DFT results

TiSiC2 [P3m1, trigonal]
functional: PET-OMAD-S (machine-learned potential)
shear modulus (VRH average): 77.57 GPa
Hill Young's modulus EH: 203.6 GPa
elastic modulus C11: 321.5 GPa
elastic modulus C12: 108.3 GPa
elastic modulus C13: 104.7 GPa
elastic modulus C33: 349.6 GPa

rosiaite (PbSb2O6), +1.6% biaxial strain in the (10-10) plane
functional: r2SCAN
cell volume per atom: 15.0 Å^3/atom
experiment: unstrained PbSb2O6 (P-31m): volume = 14.49 Å³/atom (diffraction)

tin platinum selenide (SnPtSe4), two-dimensional crystal, +1.5% biaxial strain in its plane
functional: PBEsol
total energy per atom referenced to zero strain: 4.540 meV atom⁻¹
average in-plane stress (tensile positive): 1.235 N/m

VNiGeSi [Pm, monoclinic]
functional: LDA
remark: doubtful: it includes the strain energy of another functional's geometry
ΔEf: -0.27 eV per atom